Simulation summary

| Compound | Symmetry | Case | Functional | Theoretical energy gap [eV] | experimental value |
|---|---|---|---|---|---|
| FeC2N2S2 | P-1, triclinic | (001) biaxial strain, ε_∥ = +1.6%, ε_⊥ = 0 | rVV10 | 0.39 | unstrained FeC2N2S2 (C2/m): band gap 3.2 eV (powder, diffuse reflectance) |
| ordered Mg0.25Cd0.75S0.5Se0.5 | Cm, monoclinic | -3% isotropic strain within the (001) plane | HSE06@PBE | 1.88 | - |
| FeRuBi2O6 | R3, rhombohedral | under uniaxial strain of -1.5% in the [0001] direction | GGA-PBE | 0.00 | - |
| Co7Fe3 | Amm2, orthorhombic | -1% isotropic strain within the (001) plane | GGA-PBEsol | 0.00 | - |